Simulation summary

compound  symmetry  system  functional  remark  result  experimental value
LaCrO3  R-3c  -1.5% biaxial strain in the (10-10) plane  DFT-PBEsol  -  lattice constant c 12.92 Å; density 7.099 g/cm³; mean distance to the nearest neighbour 2.032 Å; shortest distance from La to its first shell of neighbours 2.415 Å; longest distance from La to its first shell of neighbours 2.739 Å; strain normal to the (10-10) plane 1.345 %  unstrained LaCrO3 (Pnma): density = 6.65 g/cm³ (theoretical full density); unstrained LaCrO3 (R-3c): a = 5.53, c = 13.354 Å (diffraction)
Fe5Co2Pt2Ni  P4mm  +2.4% biaxial strain in the (100) plane  DFT-PBEsol  -  lattice constant c 16.99 Å; density 11.43 g/cm³; mean distance to the nearest neighbour 2.511 Å; shortest distance from Ni to its first shell of neighbours 2.494 Å; longest distance from Ni to its first shell of neighbours 2.747 Å; strain normal to the (100) plane -1.863 %  -
Al₂N₈Sc₃Y₃  R3m, rhombohedral  +0.75% uniaxial strain along [1-100]  DFT-HSE06  -  lattice constant c 62.55 Å; density 5.013 g/cm³; mean distance to the nearest neighbour 2.245 Å; shortest distance from N to its first shell of neighbours 2.158 Å; longest distance from N to its first shell of neighbours 2.369 Å; mean transverse strain -0.192 %  -
Au₅In₂Sn₂  P-3m1, trigonal  at 2 GPa  DFT-PBEsol  doubtful  lattice constant c 11.61 Å; longest distance from Au to its first shell of neighbours 2.859 Å  -
GaS (gallium(II) sulfide)  R-3m, rhombohedral  -2% biaxial strain in the (10-10) plane  HSE06+D3  -  lattice constant c 23.24 Å; density 3.962 g/cm³; mean distance to the nearest neighbour 2.315 Å; shortest distance from Ga to its first shell of neighbours 2.315 Å; longest distance from Ga to its first shell of neighbours 2.442 Å; strain normal to the (10-10) plane 0.600 %  unstrained GaS (3-layer polytype, R-3m): a = 3.605, c = 23.45 Å (powder X-ray diffraction); unstrained GaS (P63/mmc): density = 3.86 g/cm³ (298 K)
C₅N₄  R3c, rhombohedral  +3% biaxial strain in the (11-20) plane  HSE06+D3  -  lattice constant c 11.93 Å; density 1.351 g/cm³; mean distance to the nearest neighbour 1.185 Å; shortest distance from N to its first shell of neighbours 1.148 Å; longest distance from N to its first shell of neighbours 1.148 Å; strain normal to the (11-20) plane -0.260 %  unstrained C5N4 (R3c): a = 9.062, c = 11.625 Å
stannite CdCu₂SiTe₄  -  -3% biaxial strain in the (100) plane  DFT-HSE06  -  lattice constant c 11.55 Å; density 5.874 g/cm³; mean distance to the nearest neighbour 2.572 Å; shortest distance from Cu to its first shell of neighbours 2.569 Å; longest distance from Cu to its first shell of neighbours 2.574 Å  unstrained CdCu2SiTe4 (tetragonal, I-42m): c = 11.802 Å, density = 5.8811 g/cm³ (calculated from X-ray cell)
Ge₄Si  R-3m, rhombohedral  +2% biaxial strain in the (11-20) plane  DFT-HSE06  -  lattice constant c 49.69 Å; density 4.609 g/cm³; mean distance to the nearest neighbour 2.446 Å; shortest distance from Si to its first shell of neighbours 2.419 Å; longest distance from Si to its first shell of neighbours 2.452 Å  -
Al₂Ga₃PSb₄  R3m, rhombohedral  -3.6% uniaxial strain along [11-20]  DFT-r2SCAN  -  lattice constant c 52.55 Å; density 4.829 g/cm³; mean distance to the nearest neighbour 2.548 Å; shortest distance from Al to its first shell of neighbours 2.610 Å; longest distance from Al to its first shell of neighbours 2.671 Å; mean transverse strain 0.842 %  -
AsBa₂Cu₂P  P-6m2, hexagonal  -3% biaxial strain in the (10-10) plane  DFT-r2SCAN  -  lattice constant c 8.940 Å; density 6.046 g/cm³; mean distance to the nearest neighbour 2.702 Å; shortest distance from P to its first shell of neighbours 2.401 Å; longest distance from P to its first shell of neighbours 2.551 Å; strain normal to the (10-10) plane 1.899 %  -
P₂Pb₃Se₆  P-3, trigonal  -1% uniaxial strain along [1-100]  DFT-HSE06  -  lattice constant c 6.776 Å; density 6.069 g/cm³; mean distance to the nearest neighbour 2.485 Å; shortest distance from P to its first shell of neighbours 2.263 Å; longest distance from P to its first shell of neighbours 2.265 Å; mean transverse strain 0.384 %  -
Mn6GaGe  P4/mmm  -1% biaxial strain in the (100) plane  DFT-r2SCAN  -  lattice constant c 7.337 Å; density 7.437 g/cm³; mean distance to the nearest neighbour 2.622 Å; shortest distance from Ge to its first shell of neighbours 2.618 Å; longest distance from Ge to its first shell of neighbours 2.680 Å; strain normal to the (100) plane 0.886 %  -
Nb4O5  P42/nmc  -1.2% biaxial strain in the (100) plane  DFT-r2SCAN  -  lattice constant c 4.753 Å; density 7.121 g/cm³; mean distance to the nearest neighbour 2.083 Å; shortest distance from O to its first shell of neighbours 2.067 Å; longest distance from O to its first shell of neighbours 2.201 Å; strain normal to the (100) plane 1.107 %  unstrained Nb4O5 (P42/nmc): a = 6.651, c = 4.814 Å (diffraction)
Hg₅MgSe₂Te₄  P3m1, trigonal  -  DFT-PBEsol  doubtful  lattice constant c 22.14 Å  -
Ge₇Si  P-4m2, tetragonal  -1% uniaxial strain along [100]  DFT-r2SCAN  -  lattice constant c 11.28 Å; density 5.002 g/cm³; mean distance to the nearest neighbour 2.429 Å; shortest distance from Si to its first shell of neighbours 2.405 Å; longest distance from Si to its first shell of neighbours 2.414 Å; mean transverse strain 0.194 %  -
Ag₂BiCl₆Tl  R-3, rhombohedral  -  DFT-r2SCAN  doubtful  lattice constant c 22.47 Å  -
SSeZr  P-4m2, tetragonal  +0.5% uniaxial strain along [100]  DFT-r2SCAN  -  lattice constant c 10.61 Å; density 4.420 g/cm³; mean distance to the nearest neighbour 2.601 Å; shortest distance from Zr to its first shell of neighbours 2.548 Å; longest distance from Zr to its first shell of neighbours 2.726 Å; mean transverse strain -0.107 %  -
F₅InNb  Imma, orthorhombic  -  DFT-PBEsol  doubtful  lattice constant c 8.140 Å  -
Ca₃Ga₂O₆  I4/mmm, tetragonal  -1% uniaxial strain along [100]  DFT-r2SCAN  -  lattice constant c 19.05 Å; density 4.359 g/cm³; mean distance to the nearest neighbour 2.007 Å; shortest distance from O to its first shell of neighbours 1.860 Å; longest distance from O to its first shell of neighbours 1.937 Å; mean transverse strain 0.467 %  -
Fe₃Sn  P6₃/mmc, hexagonal  -0.5% biaxial strain in the (10-10) plane  DFT-PBEsol  -  lattice constant c 4.232 Å; density 9.057 g/cm³; mean distance to the nearest neighbour 2.494 Å; shortest distance from Fe to its first shell of neighbours 2.434 Å; longest distance from Fe to its first shell of neighbours 2.924 Å; strain normal to the (10-10) plane 0.511 %  unstrained Fe3Sn (P63/mmc): a = 5.462, c = 4.349 Å (powder XRD)
DyCuNiGe2  I-4m2  -4.5% uniaxial strain along [100]  DFT-PBEsol  -  lattice constant c 10.21 Å; density 9.072 g/cm³; mean distance to the nearest neighbour 2.490 Å; shortest distance from Dy to its first shell of neighbours 3.037 Å; longest distance from Dy to its first shell of neighbours 3.303 Å; mean transverse strain 1.394 %  -
CO₂ (carbon dioxide)  Pbcn, orthorhombic  -  r2SCAN+rVV10  -  lattice constant c 5.651 Å; density 1.771 g/cm³; mean distance to the nearest neighbour 1.161 Å; shortest distance from C to another atom 1.161 Å  CO2 (dry ice, Pa-3): density = 1560 kg/m³, or 1.56 g/cm³
NaS₂Sc  R-3m, rhombohedral  -1.5% uniaxial strain along [11-20]  DFT-PBEsol  -  lattice constant c 19.73 Å; density 2.812 g/cm³; mean distance to the nearest neighbour 2.631 Å; shortest distance from Na to its first shell of neighbours 2.829 Å; longest distance from Na to its first shell of neighbours 2.840 Å; mean transverse strain 0.368 %  unstrained NaS2Sc (α-NaFeO2 type, R-3m): a = 3.751, c = 19.744 Å
Li₂MgS₄Si  I-42m, tetragonal  -  DFT-PBEsol  doubtful  lattice constant c 10.92 Å  -
AlB2-type niobium diboride  P6/mmm, hexagonal  +2.4% biaxial strain in the (10-10) plane  DFT-r2SCAN  -  lattice constant c 3.398 Å; density 6.629 g/cm³; mean distance to the nearest neighbour 1.999 Å; shortest distance from B to its first shell of neighbours 1.771 Å; longest distance from B to its first shell of neighbours 1.819 Å; strain normal to the (10-10) plane -1.144 %  unstrained NbB2 (AlB2-type hexagonal, P6/mmm): a = 3.111, c = 3.267 Å (ceramic, X-ray diffraction); unstrained NbB2 (ε, hexagonal, P6/mmm): density = 7 g/cm³ (theoretical density from lattice)
KCl₃ (potassium trichloride)  R-3m, rhombohedral  -  DFT-PBEsol  -  lattice constant c 20.85 Å; density 1.574 g/cm³; mean distance to the nearest neighbour 2.496 Å  -
CaC4O4  I41/amd  -1.6% uniaxial strain along [100]  DFT-HSE06  -  lattice constant c 10.28 Å; density 2.074 g/cm³; mean distance to the nearest neighbour 1.360 Å; shortest distance from C to its first shell of neighbours 1.203 Å; longest distance from C to its first shell of neighbours 1.254 Å; mean transverse strain 0.230 %  unstrained CaC4O4 (SrADC type, tetragonal, I41/amd): a = 6.878, c = 10.201 Å (300 K, X-ray diffraction)
MoSn3S7Te  P3m1  -  r2SCAN+rVV10  doubtful: two programs disagree under rev-vdW-DF2  lattice constant c 24.27 Å  -
Bi₂O₉Si₃  P6₃/m, hexagonal  +1.5% biaxial strain in the (10-10) plane  DFT-r2SCAN  -  lattice constant c 9.659 Å; density 5.439 g/cm³; mean distance to the nearest neighbour 1.697 Å; shortest distance from Bi to its first shell of neighbours 2.148 Å; longest distance from Bi to its first shell of neighbours 2.163 Å; strain normal to the (10-10) plane -0.532 %  -
AlSc₂  P6₃/mmc, hexagonal  +0.5% biaxial strain in the (10-10) plane  DFT-r2SCAN  -  lattice constant c 6.199 Å; density 3.017 g/cm³; mean distance to the nearest neighbour 2.914 Å; shortest distance from Al to its first shell of neighbours 2.822 Å; longest distance from Al to its first shell of neighbours 3.233 Å; strain normal to the (10-10) plane -0.316 %  unstrained AlSc2 (Ni2In type, P63/mmc): a = 4.888, c = 6.166 Å (powder, X-ray diffraction)
Ti2TaNbCo12  P4/mmm  -0.8% uniaxial strain along [100]  DFT-r2SCAN  -  lattice constant c 3.581 Å; density 9.833 g/cm³; mean distance to the nearest neighbour 2.502 Å; shortest distance from Co to its first shell of neighbours 2.489 Å; longest distance from Co to its first shell of neighbours 2.550 Å; mean transverse strain 0.269 %  -
BaZnSi  P63/mmc  -1.2% biaxial strain in the (10-10) plane  DFT-r2SCAN  -  lattice constant c 9.720 Å; density 4.839 g/cm³; mean distance to the nearest neighbour 2.823 Å; shortest distance from Si to its first shell of neighbours 2.494 Å; longest distance from Si to its first shell of neighbours 2.525 Å; strain normal to the (10-10) plane 0.624 %  unstrained BaZnSi (P63/mmc): a = 4.387, c = 9.683 Å (diffraction)